DFT results

Calculations on CrPI in P-6m2 with RPBE yield a total magnetic moment per atom of 0.88 μB per atom.
With GGA-PBEsol, we obtain for MnCoP in Pnma a total magnetic moment per atom of 0.96 μB per atom. Experiment gives it a saturation moment per atom of 1.01 μB (powder, magnetization).
With GGA-PBE, we obtain for Mn2Au in I4/mmm (remark: not the ground state) a total magnetic moment per atom of 2.33 μB per atom.
With LDA+U, we obtain for Mn2TiSnO6 in R3 (on the lattice of Mn2ZrSnO6) a total magnetic moment per atom of 0.00 μB per atom.
With LDA, we obtain for La2AlRuSe6 in P4/mmm a total magnetic moment per atom of 0.13 μB per atom.
With GGA-PBE, we obtain for bcc Fe in Im-3m a total magnetic moment per atom of 2.19 μB per atom. In the lab, Fe (Im-3m) shows a saturation moment per atom of 2.217 μB.
Calculations on YReFe2Si2 in Cmmm (on the lattice of YReRu2Si2) with WC yield a total magnetic moment per atom of 0.65 μB per atom.
With GGA-PBE, we obtain for fcc Co a total magnetic moment per atom of 1.65 μB per atom. As measured, Co (Fm-3m) has a saturation moment per atom of 1.7 μB (fcc, approximate value).
Calculations on Fe2Pd in P-3m1 with LDA (VWN) yield a total magnetic moment per atom of 1.90 μB per atom.
Calculations on MnCoPb in F-43m (on the lattice of MnCoSb) with GGA-PBEsol yield a total magnetic moment per atom of 1.13 μB per atom.
With optB88-vdW, we obtain for CoAg2 in Fm-3m a total magnetic moment per atom of 0.58 μB per atom.
With HSE06, we obtain for MgCoO2 in R-3m (at 2 GPa) a total magnetic moment per atom of 0.75 μB per atom.
Calculations on TiMnO3F2 in P21/m with r²SCAN yield a total magnetic moment per atom of 0.43 μB per atom.
With GGA-PBEsol, we obtain for CsTiSSe in Pmm2 a total magnetic moment per atom of 0.23 μB per atom.
Calculations on MgMnO2 in P3m1 with WC (remark: not the ground state) yield a total magnetic moment per atom of 1.25 μB per atom.
Calculations on CdCu3SnSiO8 in R3m (-1% biaxial strain in the (0001) plane) with HSE06 yield a total magnetic moment per atom of 0.21 μB per atom.
Calculations on CrCo2Al in Fm-3m with GGA-PBE yield a total magnetic moment per atom of 0.75 μB per atom. As measured, it has a saturation moment per atom of 0.388 μB (at 4.2 or 5 K).
With TPSS, we obtain for Fe2CoNi in Pmmm a total magnetic moment per atom of 1.82 μB per atom.
With SCAN, we obtain for GdB5C in P4mm a total magnetic moment per atom of 0.99 μB per atom.
With PBE+U, we obtain for EuMn2CoGa2 in P6/mmm a total magnetic moment per atom of 0.04 μB per atom.
With HSE06+D3(BJ), we obtain for A-type Gd2O3 (-4.5% uniaxial strain along [1-100]) a total magnetic moment per atom of 2.80 μB per atom.
With optB88-vdW, we obtain for MoNbTi2O8 in C2/m a total magnetic moment per atom of 0.18 μB per atom.
With r²SCAN, we obtain for TlMnVF6 in P321 a total magnetic moment per atom of 0.78 μB per atom.
Calculations on La2NiSnO6 in P21/c (+1% biaxial strain in the (001) plane) with r²SCAN yield a total magnetic moment per atom of 0.20 μB per atom.
With vdW-DF, we obtain for layered Li2MnO3 in C2/m (-3% biaxial strain in the (001) plane) a total magnetic moment per atom of 0.00 μB per atom.
Calculations on ZrMnCoAl in F-43m with GGA-PBE yield a total magnetic moment per atom of 0.24 μB per atom.
With GGA-PBE, we obtain for Mg4CePtAg2 in R-3m a total magnetic moment per atom of 0.13 μB per atom.
Calculations on AlMoCo6 in P-6m2 (+1.6% biaxial strain in the (11-20) plane) with LDA yield a total magnetic moment per atom of 0.56 μB per atom.
Calculations on CaMnSnO4 in Imma (+3% uniaxial strain along [100], other dimensions held) with LDA yield a total magnetic moment per atom of 0.69 μB per atom.
With TPSS, we obtain for CeVO3 in Pm-3m (remark: doubtful) a total magnetic moment per atom of 0.59 μB per atom.
With rev-vdW-DF2, we obtain for MoVS4 in P-6m2 (+3% biaxial strain in the (0001) plane) a total magnetic moment per atom of 0.13 μB per atom.
With optB88-vdW, we obtain for Ca2Cr2O5 in Pbam (remark: not the ground state) a total magnetic moment per atom of 0.67 μB per atom.